Simulation summary

Compound & Space group & Functional & Remark & Result & expt. \\
\hline
Cu$_2$Pt$_4$Rh & R-3m & r2SCAN & the magnetic order is undecided & maximum atomic magnetic moment μ$_{max}$ 0.53 μB; magnetization 0.12 T; spin polarization ratio at the Fermi energy (absolute value) 9 %; lowest energy among non-FM spin configurations, referenced to FM 1 meV per magnetic atom & - \\
Co$_8$Mn$_4$NbTa$_3$Sb$_8$ & R3m & r2SCAN & the magnetic order is undecided & maximum atomic magnetic moment μ$_{max}$ 3.89 μB; magnetization 0.00 T; spin polarization ratio at the Fermi energy (absolute value) 0.00 %; lowest energy among non-FM spin configurations, referenced to FM -1 meV per magnetic atom & - \\
low-temperature clinopyroxene CrLiSi$_2$O$_6$ & - & r2SCAN+U & - & maximum atomic magnetic moment μ$_{max}$ 2.39 μB; magnetization 0.00 T; lowest energy among non-FM spin configurations, referenced to FM -1 meV per magnetic atom & ordered moment = 2.06 μB (monoclinic pyroxene, low-temperature, powder, for Cr, neutron diffraction) \\
Co2ReO4(OH)3 & P-3 & r2SCAN+U+rVV10 & the magnetic order is undecided & maximum atomic magnetic moment μ$_{max}$ 2.65 μB; magnetization 0.44 T; lowest energy among non-FM spin configurations, referenced to FM -1 meV per magnetic atom & - \\